Calculated properties

Mo3S5Te, sheet | GFN1-xTB (tight binding) | directional harmonic mean hole mass ⟨1/m_h*⟩⁻¹: 1.531 m₀
tetragonal CaMnFeP2 (calcium manganese iron phosphide) (I-4m2) | PBEsol | crystal density: 4.970 g cm⁻³ | mean NN distance: 2.367 angstrom | a-axis length: 3.836 angstrom | c-axis lattice parameter: 9.664 angstrom | average Fe-site bond length (4 nearest neighbors): 2.203 angstrom
cubic elemental manganese (Mn) (Fm-3m), relaxed from Fmmm | MEAM (force field) | volume per atom: 12.5 A^3/atom [experiment: Mn (I-43m): volume = 12.20 Å³/atom (diffraction)]
orthorhombic Pb2SbNbO6 (Amm2), +1.2% equibiaxial strain in (001) | PBEsol | effective mass of electrons: 0.61 m₀
SrNbO3 (Pm-3m) | SevenNet-0 (machine-learned potential) | volume per atom: 13.7 A^3/atom [experiment: SrNbO3 (Pnma): volume = 13.07 Å³/atom (diffraction)]
orthorhombic Fe-Co compound Fe3Co7 (Amm2), -1% equibiaxial strain in (001) | PBEsol | maximum distance from Fe to its first-shell neighbors: 2.498 angstrom | relative change in the (001) interplanar spacing: 0.854 %
molybdenum(IV) telluride (MoTe2), sheet | PBEsol | valence band maximum below the vacuum level: 4.93 eV
Bi2Te3 (R-3m) | CHGNet 0.3.0+D3(BJ) (machine-learned potential) | volume per atom: 33.5 A^3/atom [experiment: volume = 33.87 Å³/atom (diffraction)]
Zn2HfTiO6 (C2/m) | MACE-MPA-0 (machine-learned potential) (remark: without LO-TO splitting) | highest phonon wavenumber at q = 0 (without LO–TO splitting): 730 cm^-1
Y5AlN6 (P-6m2) | HSE06 | calculated min. direct gap: 2.192 eV
Ti2Te3S, sheet, +1.5% biaxial strain in its plane | PBE | work function φ: 5.06 eV
hexagonal MoPI (P-6m2) | LDA | mean density of states in a window of roughly ±0.2 eV centred on E_F: 0.889 states/eV per atom | spin polarization ratio near the Fermi energy: 51.50 % | max. atomic spin moment m_s: 1.543 μ_B
tetragonal Na-Mg-Bi compound NaMgBi (P4/nmm) | PBEsol | C33: 46.23 GPa | C44: 10.65 GPa | VRH Poisson's ratio: 0.271 | aggregate compressional wave velocity V_P: 2.994 km/s | transverse wave speed c_T in a polycrystalline solid: 1.679 km/s | Debye temperature Θ_D from the average sound velocity: 182.2 K
rhombohedral Nb-Ni compound NbNi (R-3m) | PBE | mean density of states in a window of roughly ±0.2 eV centred on E_F: 1.015 states/eV per atom | average electron speed at the Fermi level: 4.334 10⁵ m/s
monoclinic Ga2AlAs3 (gallium aluminum arsenide) (Cm) | PBE | average As-site bond length (4 nearest neighbors): 2.487 angstrom
Nb5C6 (P63/mcm) | rev-vdW-DF2 | mean density of states in a window of roughly ±0.4 eV centred on E_F: 0.321 states/eV per atom
NaLiMg2F6 (Amm2) | r2SCAN | a-axis length: 7.252 angstrom | b lattice parameter: 2.940 angstrom | c-axis lattice parameter: 9.608 angstrom | crystal density: 3.121 g cm⁻³ | mean NN distance: 1.999 angstrom | shortest Li–neighbor distance in the first coordination shell: 1.970 angstrom
monoclinic CdPTe3 (C2/m), -1.5% uniaxial deformation along [100] | PET-OMAD-S+D3(BJ) (machine-learned potential) | strain energy: 1.132 meV/atom | uniaxial stress σ (positive in tension): -0.841 GPa
Sr2PbTi3O9 (P4/mmm), at 8 GPa | r2SCAN | effective mass of electrons: 0.63 m₀
monoclinic Sc5InAlN7 (scandium indium aluminum nitride) (Cm) | r2SCAN | a-axis length: 13.80 angstrom | b lattice parameter: 3.170 angstrom | c-axis lattice parameter: 7.769 angstrom | crystal density: 4.912 g cm⁻³ | mean NN distance: 2.191 angstrom | cell angle beta (conventional cell): 112.5 degrees
Fe5Co4Pd (P4/m) | PBEsol | mean density of states in a window of roughly ±0.2 eV centred on E_F: 0.950 states/eV per atom | spin polarization ratio near the Fermi energy: -69.96 % | max. atomic spin moment m_s: 2.738 μ_B
orthorhombic Al2SeS (Pmn21) | PBEsol (remark: doubtful) | effective mass of electrons: 0.88 m₀
RuPd2NiSi2 (P3m1) | r2SCAN | mean density of states in a window of roughly ±0.2 eV centred on E_F: 0.484 states/eV per atom
rhombohedral ZrTi6N7 (zirconium titanium nitride) (R-3m), +1.5% uniaxial deformation along [1-100] | PBE | volume per atom: 10.0 A^3/atom